Calculated properties

1. HgAlSBr (P3m1): r2SCAN+D3(BJ) atomic volume 27.0 Å3/atom
2. ZnPb2O2Cl2 (C2/m): vdW-DF3-opt2 atomic volume 20.0 Å3/atom
3. Ni3CoFe6 (Amm2): EAM (force field) atomic volume 11.4 Å3/atom
4. scandium orthovanadate (P2/c), at a pressure of 3 GPa: PET-OMat-S (machine-learned potential) atomic volume 10.5 Å3/atom; vs experiment: ScVO4 (I41/amd) at ambient pressure: volume = 11.79 Å³/atom (296 K, diffraction)
5. LuFrTe2 (P6_3/mmc): r2SCANh atomic volume 39.2 Å3/atom
6. AlCdCuS3 (Cm), +2% (001) biaxial strain: MACE-MPA-0 (machine-learned potential) atomic volume 21.4 Å3/atom
7. zircon lutetium vanadate: r2SCAN+D3(BJ)-ATM+SOC atomic volume 12.7 Å3/atom; vs experiment: volume = 12.80 Å³/atom (298 K, diffraction)
8. ordered Sn0.25Si0.75 (P-6m2), +1% uniaxial strain parallel to [0001]: GFN1-xTB (tight binding) atomic volume 24.3 Å3/atom
9. Mn6N (P-31m), -0.8% (0001) biaxial strain: HSE atomic volume 9.4 Å3/atom
10. BaCu2O2 (I41/amd): AM05 atomic volume 16.3 Å3/atom; vs experiment: volume = 16.48 Å³/atom (diffraction)
11. Ag2Au3Zn (P4/mmm): MS-B86bl atomic volume 16.5 Å3/atom
12. Ca2K2AsP (P-4m2): PET-OMat-S (machine-learned potential) atomic volume 32.4 Å3/atom
13. Sn2Ni5Pt (I4/mmm): GGA-PBEsol atomic volume 13.1 Å3/atom
14. Hg4MgSeTe4 (Imm2): PET-OMAD-S (machine-learned potential) atomic volume 33.0 Å3/atom
15. ZrSc3As2 (P-4m2): MS0 atomic volume 20.2 Å3/atom
16. Au2MgS4 (I4_1/a): r²SCAN atomic volume 19.4 Å3/atom
17. Cu4Ni (I4/m), -1.2% (001) biaxial strain: AM05 atomic volume 11.0 Å3/atom
18. Zn4BeS4Te (R3m): r2SCAN+D4 atomic volume 20.0 Å3/atom
19. Co4P4SeS3 (R3): GGA-PBEsol atomic volume 13.0 Å3/atom
20. Zn2HgMg2O5 (R3m), at a pressure of 6 GPa: GGA-PBEsol atomic volume 12.2 Å3/atom
21. BaScGeF (P4/nmm): WC atomic volume 24.6 Å3/atom
22. GeC (R3m): r²SCAN atomic volume 11.9 Å3/atom
23. pentafluorophosphorane (P6_3/mmc): HSE06+D3 (remark: doubtful: two programs disagree under rVV10) atomic volume 13.7 Å3/atom
24. TiVRuC (P-3m1): r²SCAN atomic volume 11.9 Å3/atom